Calculated properties

RPBE run on titanium nitride (TiN), (001) in-plane biaxial strain of +1% finished: mean atomic volume = 10.0 Å3/atom [expt.: unstrained TiN (Fm-3m): volume = 9.51 Å³/atom (diffraction)]
LAK run on monoclinic ordered GeS₀.₁₂₅Se₀.₈₇₅ [Pm, no. 6], (001) in-plane biaxial strain of +3% finished: directionally averaged hole effective mass (harmonic mean) = 0.503 mₑ
MACE-MPA-0 (machine-learned potential) run on orthorhombic ordered CaMg₁.₇₅Zn₀.₂₅ [Amm2, no. 38], (001) in-plane biaxial strain of -1% finished: mean atomic volume = 26.9 Å3/atom
PBEsol+D3 run on SnGeSi2O8 [P321], P321 order with 100% unlike pairs (remark: doubtful: it includes the strain energy of another functional's geometry) finished: ΔEf = -1.96 eV atom⁻¹
MACE-MPA-0 (machine-learned potential) run on monoclinic platinum palladium cobalt silicide (PtPdCo₂Si₄) [Pm, no. 6], -2% uniaxial deformation along [010] finished: E_strained − E_unstrained = 1.457 meV atom⁻¹, uniaxial stress (+ tensile, − compressive) = -1.738 GPa
DFT-PBEsol run on hexagonal niobium tungsten carbide (NbW₂C₃) [P-6m2, no. 187], P3m1-type order, 33% pairs of dissimilar atoms (remark: doubtful) finished: density of states within about 0.4 eV of the Fermi energy = 0.297 states/eV per atom
DFT-PBE run on monoclinic Sn₄Si₃C [Pm, no. 6] finished: average nearest-neighbor distance at the 4-coordinate Sn site = 2.908 Å
DFT-PBE run on tetragonal barium aluminum zirconium oxide (BaAl₂ZrO₆) [P4/mmm, no. 123], under an applied pressure of 2.5 GPa finished: mean atomic volume = 10.7 Å3/atom